Calculated properties

rock-salt ScBi in Fm-3m by r²SCAN → formation enthalpy -0.86 eV atom⁻¹
trigonal ZnPbO2 in No. 156, external pressure of 0.5 GPa by HSE06@PBE → calculated minimum direct band gap 2.417 eV
orthorhombic Ni3Nb in No. 59, under biaxial strain of +2.4% in the (010) plane, other dimensions fixed by PET-MAD-S 1.6 (machine-learned potential) → E_strained − E_unstrained 20.52 meV/atom, ⟨σ∥⟩ (tension positive) 10.94 GPa
SC16 CuBr by PET-OMAD-S (machine-learned potential) (remark: without LO-TO splitting) → top zone-centre optical mode 193 cm⁻¹ [experiment: CuBr (F-43m): highest zone-centre phonon 135 cm⁻¹ (77 K, inelastic neutron scattering)]